First-principles data

Within r2SCAN, a MnP-type WP(100) slab in #62 (film 5.7 angstroms in thickness) is found to have a work function Φ of 5.1 eV.
a rhombohedral TiNbC2(10-10) slab in #166 (film 4.5 angstroms in thickness) was studied in PBEsol, where its work function Φ equals 4.2 eV.
a monoclinic ordered Sc0.5In0.5N(010) slab in #12 (film 8.1 angstroms in thickness) was studied in PBE, where its work function Φ equals 4.2 eV.
Within LDA, an ultrathin sheet of hexagonal NbSe2 in #194 (3-layer) is found to have a work function Φ of 5.9 eV. As measured, NbSe2 (P63/mmc) has a work function of 5.9 eV.
a monoclinic Hf4ZnSn(010) slab in #12 (film 3.6 angstroms in thickness) was studied in PBEsol, where its work function Φ equals 3.7 eV.
Within r2SCAN+rVV10, a hexagonal Ge3C(10-10) slab in #186 (film 9.3 angstroms in thickness) is found to have a work function Φ of 4.9 eV.
Within PBE, the (11-20) surface of PdNi in P-6m2 (8.1 Å film) is found to have a work function Φ of 4.7 eV.
Within PBEsol, an orthorhombic HfZrPdPtSi2(010) slab in #26 (film 15.1 angstroms in thickness) is found to have a work function Φ of 3.7 eV.
a hexagonal ZrSiC2(11-20) slab in #186 (film 5.0 angstroms in thickness) was studied in optB88-vdW, where its work function Φ equals 3.4 eV.
Within PBEsol, a (110) film of MnPtSb (about 11 Å thick) is found to have a work function Φ of 4.6 eV.
a trigonal Ti3CN2(10-10) slab in #164 (film 5.2 angstroms in thickness) was studied in revPBE, where its work function Φ equals 3.4 eV.
a WC-type TaC(11-20) slab in #187 (film 10.6 angstroms in thickness) was studied in RPBE, where its work function Φ equals 3.5 eV. In experiments on TaC (Fm-3m), the work function is 3.8 eV.
Within rev-vdW-DF2, the (100) surface of orthorhombic PtSi in Pnma (11.2 Å film) is found to have a work function Φ of 5.2 eV. When PtSi (Pnma) is measured, the work function is 4.97 eV.
Within PBEsol, a hexagonal CoAg(11-20) slab in #187 (film 4.0 angstroms in thickness) is found to have a work function Φ of 4.5 eV.
Within PBE+D3(BJ), an ultrathin sheet of monoclinic TiSnS4 in #10 (2-layer) (remark: doubtful) is found to have a work function Φ of 6.3 eV.
Within PBE, a tetragonal WRuN(100) slab in #129 (film 7.1 angstroms in thickness) is found to have a work function Φ of 4.6 eV.
Within PBE, a monoclinic Zr4CN3(010) slab in #12 (film 4.8 angstroms in thickness) is found to have a work function Φ of 3.4 eV.
Within LDA, an ultrathin sheet of CdI2-type PtSe2 (4-layer) (remark: doubtful) is found to have a work function Φ of 5.0 eV.
Within PBE, an orthorhombic Ca2Pd2Ge(100) slab in #43 (film 7.4 angstroms in thickness) is found to have a work function Φ of 3.5 eV.
a rhombohedral Ca2N(11-20) slab in #166 (film 3.6 angstroms in thickness) was studied in PBEsol, where its work function Φ equals 2.1 eV. In experiments on Ca2N (R-3m), the work function is 3.5 eV (photoemission).
Within r2SCAN, a monoclinic TiIrSi2(001) slab in #11 (film 12.0 angstroms in thickness) is found to have a work function Φ of 5.0 eV.
The (110) surface of MgHg2 in I4/mmm (5.5 Å film) was studied in PBE, where its work function Φ equals 4.0 eV.
a delta-AuSn(10-10) slab (film 11.5 angstroms in thickness) was studied in r2SCAN, where its work function Φ equals 4.4 eV.
a hexagonal TaNb5N6(10-10) slab in #189 (film 4.4 angstroms in thickness) was studied in r2SCAN, where its work function Φ equals 3.8 eV.
Within PBE, a C40 NbSi2(0001) slab (film 11.0 angstroms in thickness) is found to have a work function Φ of 4.1 eV. In experiments on NbSi2 (P6222), the work function is 4.18 eV (298 K).
The (100) surface of LiIr3 in Imm2 (8.0 Å film) was studied in optB88-vdW, where its work function Φ equals 4.2 eV.
Within PBE, a rutile VO2(100) slab in #136 (film 9.1 angstroms in thickness) is found to have a work function Φ of 5.6 eV. In experiments on VO2 (P21/c), the work function is 4.81 eV.
Within r2SCAN+D3(BJ), an ultrathin sheet of monoclinic ordered Zr0.5Ti0.5Se1.5Te0.5 in #6 (1 layer thick) (remark: doubtful) is found to have a work function Φ of 5.1 eV.
an orthorhombic ordered Hf0.75Zr0.25N(100) slab in #44 (film 7.9 angstroms in thickness) was studied in r2SCAN, where its work function Φ equals 4.1 eV.
The (100) surface of LaSbTe in P4/nmm (10.9 Å film) was studied in PBEsol, where its work function Φ equals 4.4 eV.
Within PBEsol, a FeB-type YNi(010) slab in #62 (film 6.1 angstroms in thickness) is found to have a work function Φ of 3.6 eV.
Within vdW-DF2, an α-Cr(001) slab (film 4.2 angstroms in thickness) (remark: doubtful) is found to have a work function Φ of 3.6 eV. Experimentally, Cr (Im-3m) has a work function of 4.4 eV (photoelectric).